Within DFT-PBE, BaRu2Ge2 (space group Fddd, No. 70) is found to have a mean atomic volume of 21.9 Å^3/atom.

Pa2Sb (space group I4/mmm, No. 139) was studied in DFT-r2SCAN, where its mean atomic volume equals 26.7 Å^3/atom.

Within DFT-r2SCAN, LiBa3P (space group P-6m2) is found to have a mean atomic volume of 42.9 Å^3/atom.

Within DFT-r2SCAN, monoclinic NiCo2Se4 is found to have a mean atomic volume of 16.7 Å^3/atom.

Experimentally, CaPtF6 (R-3) has a volume of 14.64 Å³/atom (diffraction). Within DFT-r2SCAN, calcium hexafluoroplatinate(IV) (CaPtF6) (space group R-3, No. 148) is found to have a mean atomic volume of 14.7 Å^3/atom.

Within DFT-PBE, La3Pb (space group Pm-3m, No. 221) is found to have a mean atomic volume of 33.0 Å^3/atom.

NiRhBi6 (space group Pmc21, No. 26) was studied in DFT-r2SCAN, where its mean atomic volume equals 27.8 Å^3/atom.

Experiment gives TlInS2 (P63/mmc) a volume of 23.63 Å³/atom (diffraction). Within r2SCAN+rVV10, TlSe-type thallium indium sulfide (space group I4/mcm, No. 140) is found to have a mean atomic volume of 25.3 Å^3/atom.